GGA-PBEsol predicts that VAlC2 (R-3m) has a resistivity times mean free path, ρλ (mean over directions) of 12.96 10⁻¹⁶ Ω m², a resistivity times mean free path, ρλ (in the basal plane) of 11.74 10⁻¹⁶ Ω m², a resistivity times mean free path, ρλ (along c) of 16.34 10⁻¹⁶ Ω m², a Poisson's ratio (Hill average) of 0.253, a longitudinal speed of sound in a polycrystal of 9.955 km/s and a transverse speed of sound in a polycrystal of 5.721 km/s. GGA-PBEsol predicts that NbTiCN (P3m1) has a resistivity times mean free path, ρλ (mean over directions) of 10.15 10⁻¹⁶ Ω m², a resistivity times mean free path, ρλ (in the basal plane) of 9.235 10⁻¹⁶ Ω m², a resistivity times mean free path, ρλ (along c) of 12.65 10⁻¹⁶ Ω m², a Poisson's ratio (Hill average) of 0.314, a longitudinal speed of sound in a polycrystal of 8.124 km/s and a transverse speed of sound in a polycrystal of 4.233 km/s. In the lab, NbTiCN (alloy, Fm-3m) shows a Poisson's ratio of 0.22 (sound velocity). GGA-PBEsol predicts that TaHfC2 (P4/mmm) has a resistivity times mean free path, ρλ (mean over directions) of 9.646 10⁻¹⁶ Ω m², a resistivity times mean free path, ρλ (in the basal plane) of 10.11 10⁻¹⁶ Ω m², a resistivity times mean free path, ρλ (along c) of 8.832 10⁻¹⁶ Ω m², a Poisson's ratio (Hill average) of 0.200, a longitudinal speed of sound in a polycrystal of 6.551 km/s and a transverse speed of sound in a polycrystal of 4.011 km/s. GGA-PBEsol gives AlAgTi2 (I4/mmm) (keeping the Ti2CuAl lattice) a resistivity times mean free path, ρλ (mean over directions) of 7.221 10⁻¹⁶ Ω m², a resistivity times mean free path, ρλ (in the basal plane) of 6.245 10⁻¹⁶ Ω m² and a resistivity times mean free path, ρλ (along c) of 10.51 10⁻¹⁶ Ω m². GGA-PBEsol gives Cu2AgRh (P3m1) a resistivity times mean free path, ρλ (mean over directions) of 7.681 10⁻¹⁶ Ω m², a resistivity times mean free path, ρλ (in the basal plane) of 6.500 10⁻¹⁶ Ω m², a resistivity times mean free path, ρλ (along c) of 12.07 10⁻¹⁶ Ω m², a Poisson's ratio (Hill average) of 0.345, a longitudinal speed of sound in a polycrystal of 4.955 km/s and a transverse speed of sound in a polycrystal of 2.408 km/s. GGA-PBEsol gives InCu2Ni (F-43m) a resistivity times mean free path, ρλ (mean over directions) of 7.123 10⁻¹⁶ Ω m². GGA-PBEsol gives PtTa2W (P4/mmm) a resistivity times mean free path, ρλ (mean over directions) of 9.524 10⁻¹⁶ Ω m², a resistivity times mean free path, ρλ (in the basal plane) of 9.829 10⁻¹⁶ Ω m², a resistivity times mean free path, ρλ (along c) of 8.968 10⁻¹⁶ Ω m², a Poisson's ratio (Hill average) of 0.353, a longitudinal speed of sound in a polycrystal of 4.498 km/s and a transverse speed of sound in a polycrystal of 2.145 km/s. GGA-PBEsol predicts that Ru2TaTi (P4/mmm) has a resistivity times mean free path, ρλ (mean over directions) of 9.406 10⁻¹⁶ Ω m², a resistivity times mean free path, ρλ (in the basal plane) of 10.60 10⁻¹⁶ Ω m², a resistivity times mean free path, ρλ (along c) of 7.683 10⁻¹⁶ Ω m², a Poisson's ratio (Hill average) of 0.346, a longitudinal speed of sound in a polycrystal of 5.499 km/s and a transverse speed of sound in a polycrystal of 2.665 km/s.